formula & space group & system & functional & remark & result & measured \\
\hline
TiCoIrAl intermetallic & P4_222 & - & N12 & - & D(E) averaged from about 0.4 eV below to about 0.4 eV above E_F 0.595 states/eV per atom; DOS spin polarization near E_F 22.92 %; largest local magnetic moment (spin contribution) 0.911 Bohr magnetons & - \\
SrPdIrAl5 & Imm2 & - & r²SCAN & - & Θ_D (elastic) 346.5 K & - \\
SnCo2SeS2 & C2/m & - & HSE & doubtful: it includes the strain energy of another functional's geometry & E_form -0.32 eV per atom & - \\
CH4N2Se & P4/nmm & at 0.5 GPa & r2SCAN+D3(BJ) & - & electron band mass 0.76 m_e & - \\
Ag7Al intermetallic & Fmmm & - & r²SCAN & - & mean atomic volume 17.0 A^3/atom & - \\
Li2HgSiS3Se & Cc & - & r²SCAN & - & E_rel (reference: Cm ordering, 67% unlike pairs) 9.575 meV/atom & - \\
InAlPSb & P2_1/m & (001) plane strained biaxially by -1% & HSE12s & - & calculated band gap 0.00 eV & - \\
Mg2RhAu3Zn10 intermetallic & Cm & - & GGA-PBEsol & - & E_form -0.22 eV per atom & - \\
C10H6N4O4 & Fmmm & at 0.5 GPa & vdW-DF3-opt1 & - & mean atomic volume 9.0 A^3/atom & C10H6N4O4 (Fmmm) at ambient pressure: volume = 9.86 Å³/atom (293 K, diffraction) \\
calcium zinc sulfide (CaZn2S3) & C2/m & - & DFT-LDA & doubtful: it includes the strain energy of another functional's geometry & E_form -1.16 eV per atom & - \\
indium titanium tin oxide (In3TiSn2O6) & C2/m & - & r²SCAN & - & mean atomic volume 15.0 A^3/atom & - \\
indium aluminum arsenide (In2AlAs3) & P-3m1 & - & GGA-PBEsol & - & density 6.317 g/cc; mean nearest-neighbor separation 2.726 angstrom; length of lattice vector a 3.899 angstrom; unit-cell parameter c 9.610 angstrom; ⟨d_NN⟩ (As site, 8-fold coordination) 2.996 angstrom & - \\
YRu2GeC & Cmcm & - & HSE & - & calculated band gap 0.00 eV & - \\
Cd2GeS4 & I-42m & - & GLLB-SC & - & harmonic mean of the directional hole effective masses 0.909 m_e & - \\
Sr4CuAg3Zn2 intermetallic & Cm & (001) plane strained biaxially by -1% & r²SCAN & - & length of lattice vector a 7.566 angstrom; lattice parameter b 9.558 angstrom; unit-cell parameter c 7.643 angstrom; density 5.490 g/cc; mean nearest-neighbor separation 2.832 angstrom; shortest Sr–neighbor distance in the first coordination shell 3.191 angstrom & - \\
lanthanum iron aluminum oxide (La2FeAlO6) & P4/mmm & - & r²SCAN & - & E_form -3.14 eV per atom & - \\
Ag2ZnSiS2Te2 & C2 & - & PET-MAD-S 1.6 (machine-learned potential) & without LO-TO splitting & highest phonon wavenumber at q = 0 (without LO–TO splitting) 469 1/cm & - \\
C15 ZrFe2 & Fd-3m & - & PET-OMat-S (machine-learned potential) & - & mean atomic volume 14.5 A^3/atom & volume = 14.83 Å³/atom (diffraction) \\
lanthanum cobalt hydride (LaCoH5) & Immm & - & r²SCAN & - & length of lattice vector a 3.814 angstrom; lattice parameter b 4.813 angstrom; unit-cell parameter c 6.729 angstrom; density 5.455 g/cc; mean nearest-neighbor separation 1.717 angstrom; shortest H–neighbor distance in the first coordination shell 1.542 angstrom & - \\
Mn2Fe4PdNi5 & Pmm2 & - & GGA-PBEsol & - & density 9.024 g/cc; mean nearest-neighbor separation 2.445 angstrom; length of lattice vector a 2.520 angstrom; lattice parameter b 3.540 angstrom; unit-cell parameter c 15.12 angstrom; ⟨d_NN⟩ (Pd site, 12-fold coordination) 2.604 angstrom & - \\
SnGe2SiO8 & Cmmm & +0.8% uniaxial strain along [010] & DFT-LDA & - & electron band mass 0.25 m_e & - \\
WPt3 & R-3m & - & HSE & - & c33 475.2 GPa; c44 71.13 GPa; polycrystalline Poisson's ratio ν (Hill average) 0.410; v_L (polycrystal) 4.142 km/s; transverse sound velocity v_t of the polycrystalline aggregate 1.619 km/s; Θ_D (elastic) 220.5 K & - \\
CrPt5 intermetallic & P4/mmm & (001) plane strained biaxially by +1% & PET-OMat-S (machine-learned potential) & - & mean atomic volume 15.1 A^3/atom & - \\
NiSeTe & P2_13 & - & BEEF-vdW & - & E_form -0.17 eV per atom & - \\